DFT results

We ran SevenNet-l3i5 (machine-learned potential) on a (11-20)-oriented surface of Al2CO in R3m (6.5 Å thick) and found that its γ_surf is 1.3 J/m^2.
We ran DFT-r2SCAN on a (11-20)-oriented surface of 2H-Si0.5Ge0.5 (hydrogen-terminated film, 9.9 Å thick) and found that its ionization potential is 4.8 eV.
We ran DFT-PBEsol on a (11-20)-oriented surface of GaAl2P3 in P3m1 (3.9 Å thick) and found that its γ_surf is 0.8 J/m^2.
When a sheet of Sn2SeS3 in P-3m1 (2 layers) is calculated with DFT (LDA), the CBM depth below vacuum is 5.6 eV.
We ran WC on SnPb3S4 in Pm-3m (remark: doubtful: it includes the strain energy of another functional's geometry) and found that its heat of formation is -0.5 eV atom⁻¹.
When a (11-20)-oriented surface of TaMoCN in P3m1 (4.4 Å thick) is calculated with SevenNet-l3i5 (machine-learned potential), the γ_surf is 2.0 J/m^2.
We ran LDA (VWN) on a (0 0 1)-oriented surface of α-MoSi2 in I4/mmm (15.7 Å thick) (remark: doubtful) and found that its electronic density of states near the Fermi level (within about 0.2 eV) is 0.284 states/eV per atom.
We ran DFT-r2SCAN on a neutral gallium monovacancy (next to 4 P) in ordered GaP0.5As0.5 in R3m (relative to the pure elements, supercell of 32 atoms) (remark: doubtful: it includes the strain energy of another functional's geometry) and found that its energy of formation is 4.4 eV.
We ran MS2 on a (11-20)-oriented surface of wurtzite InSb (9.4 Å thick) (remark: doubtful: it includes the strain energy of another functional's geometry) and found that its γ_surf is 0.4 J/m^2.
When a (1 1 0)-oriented surface of chalcopyrite CuInTe2 (8.9 Å thick) is calculated with DFT-PBEsol, the computed direct band gap is 0.779 eV. When bulk CuInTe2 (chalcopyrite, I-42d) is measured, the band gap is 0.98 eV.
When AgBP2S6 in C2 is calculated with HSE06@PBE, the computed direct band gap is 2.070 eV.
When substitutional antimony on the arsenic site (next to 4 In) in In3Ga3P4As2 in P3m1 (1/6 substitution) is calculated with DFT-PBE, the substitution energy E_sub is 0.7 eV.
When fcc Au is calculated with r2SCAN+D3(BJ), the bulk modulus B0 is 167 GPa. As measured, it has a bulk modulus of 173 GPa.
We ran PET-OMAD-S (machine-learned potential) on zinc-blende CdS in F-43m and found that its Voigt–Reuss–Hill shear modulus is 16.51 GPa, its isotropic Young's modulus in the Voigt–Reuss–Hill (VRH) scheme is 45.38 GPa, its elastic modulus C11 is 72.12 GPa, its elastic modulus C12 is 53.97 GPa, its elastic modulus C44 is 24.64 GPa and its Poisson's ratio νH in the Hill approximation is 0.374. In experiments on CdS (P63mc), the shear modulus is 15 GPa and the Young's modulus is 42 GPa. In experiments on CdS (hexagonal, P63mc), the Poisson's ratio is 0.38 (polycrystal, 293 K).
When the (001) surface of Ni2GeSi in P21/m (5.8 Å film) is calculated with DFT (LDA), the computed VBM–CBM gap is 0.0 eV.
We ran DFT-PBE on the (010) surface of TaVH in Fdd2 (9.1 Å film) and found that its workfunction is 4.4 eV.